{"compound": "Sr2Mg(BO3)2", "space_group": "#166", "method": "HSE06", "computed band gap Eg [eV]": 6.2, "lab value": "Sr2Mg(BO3)2 (C2/m): optical gap = 7.21 eV (single crystal, UV cut-off edge in transmission)"}
{"compound": "Na3Cr3MoO8", "space_group": "C2/m", "method": "HSE06", "computed band gap Eg [eV]": 1.6}
{"compound": "MnC6H2O4N2·2H2O", "space_group": "#2", "method": "HSE06", "computed band gap Eg [eV]": 2.3}
{"compound": "HfOs2", "space_group": "#194", "method": "HSE06", "computed band gap Eg [eV]": 0.0, "lab value": "band gap = 0 eV (a metal, no gap)"}
{"compound": "Y10Ta4O25", "space_group": "Pm", "method": "r2SCAN", "computed band gap Eg [eV]": 3.8}
{"compound": "Mo2S3", "space_group": "P21/m", "method": "HSE06", "computed band gap Eg [eV]": 0.0}
{"compound": "Ca2Nb2O7", "space_group": "#36", "method": "r2SCAN", "computed band gap Eg [eV]": 3.5, "lab value": "Ca2Nb2O7 (phase not stated): band gap = 4.3 eV (powder)"}
{"compound": "V6GaSn", "space_group": "Pm-3", "method": "r2SCAN", "computed band gap Eg [eV]": 0.0}